- (110)-oriented cubic Cs₂KInCl₆ surface [Fm3̄m, no. 225], 15.4 Å thick film: r2SCAN meta-GGA CBM depth below vacuum 2.8 eV
- YGaI4 [C2/m], neutral I vacancy (next to 2 Ga and 1 Y), 36-atom cell: HSE06 hybrid DFT (remark: doubtful) M_tot per cell 1 Bohr magnetons
- (001)-oriented orthorhombic Fe₆CoPd₅ surface [Immm, no. 71], 16.8 Å thick film: r2SCAN meta-GGA magnetic moment 1.9 Bohr magnetons per atom
- tetragonal Fr₂VOF₅ [I4mm, no. 107], S_O, 1-in-4 replacement: DD-RSH-CAM theoretical max. energy gap near EF 5.731 eV, theoretical electronic gap between occupied and empty levels 5.731 eV
- trigonal W₂S₂SeTe [P3m1, no. 156], I_Te (site 2 of 2), 1-in-6 replacement: r2SCAN meta-GGA (remark: doubtful: it includes the strain energy of another functional's geometry) substitutional energy 1.0 eV
- (101̄1)-oriented rhombohedral Ta₆Co₇ surface [R3̄m, no. 166], 4.1 Å thick film: r2SCAN meta-GGA electron work function 4.1 eV
- tetragonal CaTa₂Ru₃ [P4/mmm, no. 123]: DFT (PBEsol) average volume per atom 17 A^3/atom
- tetragonal Zn₂Ga [I4/mmm, no. 139], Cd_Ga, 1-in-9 replacement: WC (remark: doubtful: it includes the strain energy of another functional's geometry) substitutional energy 0.3 eV
- NaErO2 [R-3m]: OFR2 average volume per atom 13 A^3/atom [observed: volume = 13.72 Å³/atom (diffraction)]
- hexagonal Zr₅InPb₃ [P6₃/mcm, no. 193], Cd_In, 1-in-4 replacement: r2SCAN meta-GGA substitutional energy 0.4 eV
- SrZn, (001) slab, t ≈ 12 Å, outermost Zn atoms replaced with Si: optB88-vdW (remark: doubtful: the cells may differ in a second way, such as a distortion that only some of them made, so their differences needn't come from the stated change) density of states within about 0.2 eV of the Fermi energy 0.750 states/eV per atom
- monoclinic Sc₂S₂Te [Cm, no. 8]: HSE06 hybrid DFT theoretical bandgap 0.7 eV
- CsNaPo [P4/nmm]: HSE06 hybrid DFT average volume per atom 44 A^3/atom
- tetragonal ZrInTe [P4/nmm, no. 129]: r2SCAN meta-GGA density of states within about 0.4 eV of the Fermi energy 0.526 states/eV per atom
- tetragonal CrPd₈ [I4/mmm, no. 139]: HSE03 (remark: not the ground state) theoretical bandgap 0.0 eV
- monoclinic AgAlSSe [Cc, no. 9]: r2SCAN meta-GGA bulk elastic modulus 64 GPa
- monoclinic Sr₂LuNbO₆ [P2₁/c, no. 14]: DFT (PBEsol) formation energy from the elements -3.2 eV atom⁻¹
- Sn3S4Se2, neutral Se-on-Sn antisite (next to 5 S and 1 Se) in a sheet, 27-atom cell: rSCAN ionization potential (IP) 6.6 eV
- Zn3S2Te [P63mc], (10-10) surface, 3.4 Å film: optPBE-vdW theoretical bandgap 1.1 eV
- orthorhombic BaGa₂Ge₂ [Cmcm, no. 63], neutral V_Ba, vs. pure elements, 30 atoms/cell: DFT (PBEsol) formation enthalpy 3.1 eV
- triclinic HfZr₃S₆Se₂ [P1, no. 1]: HSE06+D3(BJ) theoretical max. energy gap near EF 1.189 eV, theoretical electronic gap between occupied and empty levels 1.189 eV
- tetragonal V₃Al [P4/mmm, no. 123], Ti_V (9-fold site), 1-in-24 replacement: MS-B86bl density of states within about 0.4 eV of the Fermi energy 0.840 states/eV per atom
- Mg5Sc3 [Cmmm], neutral Sc vacancy (14-fold site), 32-atom cell: HSE06 hybrid DFT density of states within about 0.4 eV of the Fermi energy 0.653 states/eV per atom
- low-temperature orthorhombic La₂CuO₄, Al_Cu, 1-in-4 replacement: r2SCAN meta-GGA density of states within about 0.4 eV of the Fermi energy 0.088 states/eV per atom
- (100)-oriented tetragonal RbLi₂F₃ surface [I4/mmm, no. 139], 3.9 Å thick film: HSE06 hybrid DFT specific surface energy 0.4 J m-2
- tetragonal AgSnBi [I4mm, no. 107]: OFR2 (remark: doubtful) average Fermi velocity 7.893 10⁵ m/s
- rhombohedral Ba₃SrPt₃ [R3̄, no. 148], neutral Srᵢ, vs. pure elements, 28 atoms/cell: vdW-DF3-opt1 (remark: doubtful: it includes the strain energy of another functional's geometry) formation enthalpy -1.3 eV
- monoclinic Sr₃Pt₇Zn₂ [C2/m, no. 12], Ga_Zn, 1-in-6 replacement: BEEF-vdW density of states within about 0.4 eV of the Fermi energy 0.445 states/eV per atom
- triclinic Sr₂ZnPBi [P1̄, no. 2], Sn_Bi, 1-in-6 replacement: r2SCAN meta-GGA theoretical max. energy gap near EF 0.425 eV, theoretical electronic gap between occupied and empty levels 0.000 eV
- tetragonal Rb₄HfTe₄ [I4̄2m, no. 121], S_Te, 1-in-16 replacement: DFT-LDA (remark: doubtful: it includes the strain energy of another functional's geometry) substitutional energy -1.1 eV
- hexagonal Mo₃VSe₈ [P6̄m2, no. 187], neutral Vac_Se (site 4 of 4), 36-atom supercell: PBEsol+DMFT largest long-lived d-shell local moment in the paramagnetic state 0.585 Bohr magnetons, instantaneous d-shell moment (maximum over sites) 1.875 Bohr magnetons
- ZnN6 [C2], F substituting for N (site 4 of 8), 2.78% F: r2SCAN meta-GGA M_tot per cell 2 Bohr magnetons, max. atomic spin moment ms 0.614 Bohr magnetons